Calculated properties

Within DFT-LDA, ScCu2InO4 (space group C2/m) (-4.5% biaxial strain in the (010) plane) is found to have a cell volume per atom of 12.3 A^3/atom. Within PET-MAD-S 1.6 (machine-learned potential), lutetium(III) nitride (space group Fm-3m) (remark: without LO-TO splitting) is found to have a highest Γ-point phonon frequency of 322 cm⁻¹. When LuN (Fm-3m) is measured, the highest zone-centre phonon is 273 cm⁻¹ (film, far-infrared FTIR). Ce2RuAlO6 (space group P4/mmm) (under an applied pressure of 5 GPa) was studied in DFT (PBEsol), where its cell volume per atom equals 10.9 A^3/atom. Ta6Mo (space group C2/m) (+3% [010] uniaxial strain) was studied in EAM (force field), where its energy difference ΔE with respect to the unstrained lattice equals 7.216 meV/atom and its longitudinal stress in uniaxial tension (+) or compression (−) equals 4.421 GPa. Within DFT (PBEsol), Co3Pt3Al2 (space group Fmmm) (FM) is found to have an a-axis length of 7.162 Å, a cell parameter along the b axis of 7.483 Å, a unit cell dimension c of 7.738 Å, a crystallographic density Dx of 13.07 g/cm3 and a mean distance to the closest neighbouring atom of 2.589 Å. SrPbZr2O6 (space group Pmm2) was studied in PBE0@PBE, where its calculated minimum vertical band gap equals 5.617 eV. Within PET-OMAD-S (machine-learned potential), KLaAsCl (space group R3m) is found to have a heat of formation of -1.46 eV atom⁻¹. Within DFT (PBEsol), HgZnPI (space group Pmm2) (biaxially strained by -1% in the (001) plane) is found to have a longest Zn bond length in the first coordination shell of 2.311 Å and a strain component in the direction normal to (001) of 1.071 %. 4H-zinc(II) sulfide (space group P63mc) was studied in SevenNet-l3i5 (machine-learned potential) (remark: without LO-TO splitting), where its highest Γ-point phonon frequency equals 311 cm⁻¹. In the lab, ZnS (F-43m) shows a highest zone-centre phonon of 277 cm⁻¹ (Raman scattering at room temperature). Within HSEsol, Ga2PSb (space group P-4m2) is found to have a calculated minimum vertical band gap of 0.834 eV. orthorhombic ZnSiN2 (space group Pna21) (-3% uniaxial strain along [010]) was studied in DFT (PBEsol), where its cell volume per atom equals 10.1 A^3/atom. Within DFT (PBE), PbNaO2 (space group P4/mmm) is found to have a calculated band gap of 0.00 eV. Within revPBE+D3, MgI2 (space group R-3m) is found to have a compression modulus of 23 GPa. In2Au3Sn2 (space group C2/m) was studied in PET-OMat-S (machine-learned potential) (remark: doubtful: it relaxed to a cell whose proportions differ from the given one's by over 8%), where its cell volume per atom equals 24.7 A^3/atom. Within GFN1-xTB (tight binding), SnSi7C8 (space group Pm) (+4.5% shear strain between [010] and [001]) is found to have a harmonic average of the effective mass of holes over crystal directions of 1.112 mₑ, an energy difference ΔE with respect to the unstrained lattice of 7.457 meV/atom and a shear stress component of 4.612 GPa. orthorhombic antimony(III) selenide (biaxially strained by -0.75% in the (100) plane) was studied in MACE-MPA-0+D3(BJ) (machine-learned potential), where its energy difference ΔE with respect to the unstrained lattice equals 0.564 meV/atom and its average in-plane stress (σxx + σyy)/2 (tensile > 0) equals -0.444 GPa. Nb4TaVC2N4 (space group Cm) (+2% [100] uniaxial strain) was studied in PET-OMat-S (machine-learned potential), where its cell volume per atom equals 11.0 A^3/atom. WMoSeSTe2 (space group P3m1) was studied in GW (G0W0 from LDA) (remark: doubtful), where its calculated band gap equals 0.95 eV. Within PET-MAD-S 1.6 (machine-learned potential), GeIn2S2Te2 (space group Imm2) is found to have a heat of formation of -0.30 eV atom⁻¹. Within PBE+D3(BJ), Si3C (space group R3m) (-3% uniaxial strain along [0001]) is found to have a lowest ω_opt(Γ) (< 0 if imaginary) of 143.7 cm⁻¹. Within DFT (PBE), delafossite CuAlO2 (space group R-3m) (-1.2% biaxial strain in the (0001) plane) is found to have a strain component in the direction normal to (0001) of 0.370 %. SnSiO4 (space group P-421m) (at the lattice parameters of SnGeO4) was studied in GLLB-SC, where its CBM effective mass equals 0.28 mₑ. La2YAlO6 (space group C2/m) was studied in SevenNet-0 (machine-learned potential), where its heat of formation equals -3.35 eV atom⁻¹. Within DFT (PBEsol), WPt2Si3 (space group Pmc21) is found to have an average DOS within approximately ±0.4 eV of the Fermi level of 0.201 states/eV per atom.